Within PET-OMAD-S (machine-learned potential), Ta3SbO10 (Pmm2) (+1.2% uniaxial strain along [001]) is found to have an atomic volume of 13.9 Å³ per atom.

Si7C3 (R3m, no. 160) was studied in DFT (PBE), where its atomic volume equals 13.5 Å³ per atom.

In the lab, WO3 (P21/c) shows a volume of 13.24 Å³/atom (diffraction). ReO3-type tungsten trioxide was studied in AM05, where its atomic volume equals 13.8 Å³ per atom.

Ru5GeSi2 (P2/m) (-1% biaxial strain in the (100) plane) was studied in DFT (PBE), where its atomic volume equals 13.3 Å³ per atom.

Within DFT (PBEsol), SrMn2As2 (P-3m1, no. 164) (+2% biaxial strain in the (0001) plane) (remark: not the ground state) is found to have an atomic volume of 20.3 Å³ per atom.

Within DFT (PBEsol), spinel ZnNi2O4 (spins ferromagnetic) is found to have an atomic volume of 9.7 Å³ per atom.

Within DFT (PBEsol), Sr2IrSnO6 (P4/mmm) is found to have an atomic volume of 12.9 Å³ per atom.

In experiments on WSe2 (P63/mmc), the volume is 20.26 Å³/atom (diffraction). tungsten diselenide (WSe2) (P4_2/mnm, no. 136) was studied in PET-OMAD-S (machine-learned potential), where its atomic volume equals 21.0 Å³ per atom.

Within PET-OMAD-S (machine-learned potential), VMo4Si10 (I4/mmm, no. 139) is found to have an atomic volume of 13.1 Å³ per atom.

Within PET-OMat-S (machine-learned potential), Ag3In4 (I4/mmm, no. 139) (-1.5% biaxial strain in the (001) plane) is found to have an atomic volume of 21.7 Å³ per atom.

Experimentally, SiC (R3m) has a volume of 10.35 Å³/atom (diffraction). Within PBE+D3(BJ), silicon carbide (SiC) (P3m1, no. 156) is found to have an atomic volume of 10.4 Å³ per atom.

Within PBE+D4, ordered AlP0.5As0.5 (R3m, no. 160) is found to have an atomic volume of 21.5 Å³ per atom.

Zr3N2O3 (Cmc2_1, no. 36) was studied in DFT (r2SCAN), where its atomic volume equals 14.4 Å³ per atom.

GeBiSbSe4 (I-4m2, no. 119) was studied in DFT (r2SCAN), where its atomic volume equals 27.0 Å³ per atom.

ordered Ta0.5Nb0.5P (C2, no. 5) (-0.5% biaxial strain in the (010) plane) was studied in DFT (PBE), where its atomic volume equals 15.9 Å³ per atom.

Within WC, CePtGa3 (I-4m2, no. 119) is found to have an atomic volume of 18.6 Å³ per atom.